Zn2InGaO5 (P63/mmc), +4.5% biaxial strain in the (0001) plane, other dimensions held by SevenNet-l3i5 (machine-learned potential) → ΔE vs. the undeformed cell 45.17 meV/atom, average in-plane stress (σxx + σyy)/2 (tensile > 0) 11.73 GPa
In2GaAs3 (Imm2) by GGA-PBE → formation energy from the elements -0.28 eV per atom
MoO3 (#40) by PBE+D3(BJ) → cell volume per atom 15.5 Å³ per atom; vs expt.: MoO3 (Pnma): volume = 12.69 Å³/atom (diffraction)
Mg3Cu5 (#21), -2% uniaxial strain along [001] by PET-MAD-S 1.6 (machine-learned potential) → ΔE vs. the undeformed cell 2.140 meV/atom, stress along the uniaxial loading direction (positive for tension) -2.543 GPa